DFT results

## TiCoH₅ (P4/mmm, no. 123)
r2SCAN results
maximum atomic magnetic moment μ_max: 1.42 μ_B
μ_0M_s: 0.00 T
spin polarization ratio at the Fermi energy (absolute value): 0.0 %
energy gain of the FM state over the most stable alternative spin configuration: -88 meV per magnetic atom

## Li₆OF₄ (R3̄m, no. 166)
r2SCAN+rVV10 results
net magnetization: 0.00 Bohr magnetons per atom

## Cs2MnTe2 (Ibam)
r2SCAN+rVV10 results
volume per atom: 42.8 Å³ per atom
expt.: volume = 43.20 Å³/atom (diffraction)

## NaBiF₄ (P3, no. 143)
HSE06 results
calculated direct band gap: 6.70 eV

## Co₂AsO₆ (C2/m, no. 12)
r2SCAN+U results
volume per atom: 10.7 Å³ per atom

## L21 Fe₂TiSn
PBE results
volumetric mass density: 8.40 g cm⁻³
signed distance to the hull of all other phases (positive above): -34 meV atom⁻¹
cohesive energy per atom: 4.83 eV/atom
electronic DOS g(E_F): 0.06 per eV per atom

## KAlSe2 (I4/mcm)
PBE results
volume per atom: 27.2 Å³ per atom

## NaHfVSe₄ (Cm, no. 8)
r2SCAN+rVV10 results
volumetric mass density: 5.53 g cm⁻³
signed distance to the hull of all other phases (positive above): 32 meV atom⁻¹
cohesive energy per atom: 4.68 eV/atom